Simulation summary

| Formula | Space group | Case | Theory | Remark | Result | lab value |
|---|---|---|---|---|---|---|
| ordered Ga$_{0.5}$Al$_{0.5}$P | P$\bar{4}$m2 | neutral Al$_{Ga}$, 32-site supercell, all Δμ = 0 relative to the elemental phases | DFT-PBEsol | - | defect formation energy -0.35 eV | - |
| ordered GeSn$_{0.5}$Si$_{1.5}$N$_{4}$ | Cm | - | DFT-PBE | - | density 5.527 g/cm³; mean distance to the nearest neighbour 1.891 Å; lattice constant a 9.996 Å; lattice constant b 5.779 Å; lattice constant c 5.835 Å; β of the conventional cell 124.9 ° | - |
| Ta-W compound Ta$_{2}$W | Fmmm | (100)-oriented surface, slab thickness = 6.4 Å | PET-OMat-S (machine-learned potential) | - | surface energy 3.05 J/m2 | - |
| aluminum zirconium carbide Al$_{4}$Zr$_{2}$C$_{5}$ | R$\bar{3}$m | Cd$_{Al}$ (site 2 of 2), with 25% cadmium | DFT-PBEsol | - | density of states within about 0.4 eV of the Fermi level 0.325 states/eV per atom | - |
| (100)-oriented C38-type manganese aluminum germanide surface | - | slab thickness = 5.8 Å | vdW-DF2 | - | work function 4.47 eV | - |
| Mn-Co-Fe-Ni compound MnCoFe$_{5}$Ni | P4/mmm | - | PET-OMat-S (machine-learned potential) | - | energy of formation 0.05 eV/atom | - |
| face-centered cubic silver | - | - | PW91 | - | volume 18.1 Å³/atom | volume 16.87 Å³/atom (diffraction) |
| L10 NiFe | - | - | rVV10 | - | net moment 1.59 μB/atom | Fe0.5Ni0.5 (alloy, Fm-3m): saturation moment per atom 1.56 μB (single crystal, 300 K, disordered, volume magnetization) |
| titanium indium nitride Ti$_{2}$InN$_{3}$ | P$\bar{3}$m1 | O$_{N}$ (next to 3 In and 3 Ti), 1/12 substitution | DFT-PBEsol | - | substitution energy -2.16 eV | - |
| silver copper chloride AgCuCl$_{2}$ | P3m1 | (11$\bar{2}$0)-oriented surface, slab thickness = 5.9 Å | DFT-PBEsol | doubtful: it includes the strain energy of another functional's geometry | surface energy 0.02 J/m2 | - |
| beryllium osmium silicide BeOs$_{2}$Si | Fm$\bar{3}$m | - | DFT-PBEsol | - | lattice constant a 5.728 Å; density 14.76 g/cm³; mean distance to the nearest neighbour 2.480 Å; shortest distance between two atoms 2.480 Å | - |
| (010)-oriented ordered Ge$_{0.5}$SiSn$_{0.5}$C surface | Cm | slab thickness = 6.9 Å | vdW-DF-C09 | doubtful: it includes the strain energy of another functional's geometry | surface energy 1.59 J/m2 | - |
| Ir-Co-Al compound Ir$_{5}$CoAl$_{6}$ | Cmmm | (010)-oriented surface, slab thickness = 6.4 Å | DFT-PBE | - | density of states within about 0.2 eV of the Fermi level 0.517 states/eV per atom; spin polarisation near the Fermi level -15.23 %; largest spin moment on one atom 0.824 μB | - |
| Ca2N | R-3m | - | optB86b-vdW | doubtful: it includes the strain energy of another functional's geometry | energy of formation -0.93 eV/atom | - |
| 2H-SiC | P63mc | neutral C-on-Si antisite, 36-atom cell, C-rich | PET-OMat-S (machine-learned potential) | - | defect formation energy 2.96 eV | - |
| aluminum nitride | R3m | Pb$_{Al}$, biaxial ε$_{∥}$ = +2.25% on (111), doping level 1/16 | DFT-PBEsol | - | lattice constant a 3.165 Å; lattice constant c 7.654 Å; mean distance from the doped site to its 4 nearest neighbours 2.252 Å; change in volume per atom 1.768 % | - |
| B$_{2}$PN | Cm | - | DFT-PBE | - | hole mass (harmonic mean over directions) 0.471 m_e | - |
| güggenite (MgCu$_{2}$O$_{3}$) | - | - | AM05 | - | density of states within about 0.4 eV of the Fermi level 0.354 states/eV per atom | - |
| rock-salt lead selenide | Fm$\bar{3}$m | - | DFT (r2SCAN) | - | bulk modulus 51 GPa | bulk modulus 54 GPa (cubic, from elastic constants) |
| zinc-blende Si$_{0.5}$Ge$_{0.5}$ | F$\bar{4}$3m | Ga$_{Si}$, 1/16 substitution | PW91 | doubtful: it includes the strain energy of another functional's geometry | substitution energy 0.10 eV | - |
| ordered Hf$_{0.5}$Zr$_{0.25}$Ti$_{0.25}$S$_{2}$ | P2/m | two-dimensional crystal, 3-layer stack | vdW-DF-C09 | - | theoretical smallest direct gap 0.610 eV | - |
| (010)-oriented Ru$_{2}$SnSeS$_{2}$ surface | Pc | slab thickness = 18.1 Å | PET-MAD-S 1.6 (machine-learned potential) | - | surface energy 1.02 J/m2 | - |
| (110)-oriented aluminum antimonide surface | F$\bar{4}$3m | slab thickness = 17.4 Å | HSE06@PBE | - | theoretical band gap 1.20 eV | bulk AlSb (F-43m): band gap 1.58 eV (indirect) |
| zinc-blende ZnS | F-43m | (110) surface, 7.6 Å film | HSE06@PBE | - | theoretical band gap 3.68 eV | bulk ZnS (β, F-43m): band gap 3.6 eV (0 K) |